Simulation summary

crystal & symmetry & case & method & result & lab value \\
\hline
ordered MgS$_{0.5}$Se$_{0.25}$Te$_{0.25}$ & Imma & bromine substitutional on sulfur (BrS) (site 1 of 2), 1 in 8 & PBEsol & lattice constant a 7.773 Å; b lattice parameter 10.94 Å; cell length c 7.763 Å; average distance from the dopant site to its 6 nearest neighbors 2.949 Å; per-atom volume change ΔV/V$_{0}$ 2.342 % & - \\
Al2CS & R3m & - & PBEsol & lattice constant a 3.403 Å; cell length c 18.90 Å; mass density 2.577 g/cm³; average nearest-neighbor distance ⟨d$_{NN}$⟩ 2.012 Å; closest atom–atom distance 1.833 Å & - \\
ordered W$_{0.75}$Mo$_{0.25}$Te$_{2}$ & P-6m2 & - & rev-vdW-DF2 & lattice constant a 3.536 Å; cell length c 28.21 Å & - \\
ordered GaSe$_{0.5}$S$_{0.5}$ & - & two-dimensional structure & PBEsol & lattice constant a 3.680 Å; z$_{max}$ − z$_{min}$ of the atomic positions 4.710 Å & - \\
hessite (silver(I) telluride) & - & lead substitutional on silver (PbAg) (8-fold site), 12.5% Pb & r²SCAN & lattice constant a 8.014 Å; b lattice parameter 4.519 Å; cell length c 9.374 Å; average distance from the dopant site to its 8 nearest neighbors 3.234 Å; per-atom volume change ΔV/V$_{0}$ 6.966 % & - \\
Al$_{2}$Ni$_{3}$Ti & P-3m1 & - & PBEsol & lattice constant a 4.095 Å; cell length c 5.021 Å; mass density 6.330 g/cm³; average nearest-neighbor distance ⟨d$_{NN}$⟩ 2.494 Å; closest atom–atom distance 2.492 Å & - \\
ordered Sn$_{0.125}$Si$_{0.375}$Ge$_{0.5}$ & Cm & - & r²SCAN & lattice constant a 13.33 Å; b lattice parameter 4.016 Å; cell length c 6.970 Å; interaxial angle β in the conventional cell 99.93 degrees & - \\
ordered Hf$_{0.8}$Zr$_{0.2}$Se$_{2}$ & C2/m & - & r2SCAN+D3(BJ) & lattice constant a 13.98 Å; b lattice parameter 3.757 Å; cell length c 14.39 Å; mass density 7.012 g/cm³; average nearest-neighbor distance ⟨d$_{NN}$⟩ 2.662 Å; interaxial angle β in the conventional cell 92.22 degrees & - \\
hexagonal perovskite Ru$_{2}$CaBa$_{3}$O$_{9}$ & - & - & r²SCAN & lattice constant a 5.917 Å; cell length c 14.34 Å & a = 5.9, c = 14.57 Å (diffraction) \\
Se (selenium) & P3$_{1}$21 & - & PBE+D3(BJ) & lattice constant a 4.040 Å; cell length c 5.134 Å; mass density 5.422 g/cm³; average nearest-neighbor distance ⟨d$_{NN}$⟩ 2.445 Å; average distance from Se to its 2 nearest neighbors 2.445 Å & a = 4.364, c = 4.959 Å (gray, hexagonal), density 4.8 g/cm³ (grey, 298 K) \\
WTaN$_{2}$ & P-6m2 & - & PBEsol & lattice constant a 2.885 Å; cell length c 5.739 Å; mass density 15.77 g/cm³; average nearest-neighbor distance ⟨d$_{NN}$⟩ 2.191 Å; closest atom–atom distance 2.184 Å & - \\
RuGeS & Pmn21 & - & r²SCAN & lattice constant a 2.969 Å; b lattice parameter 5.310 Å; cell length c 6.065 Å & - \\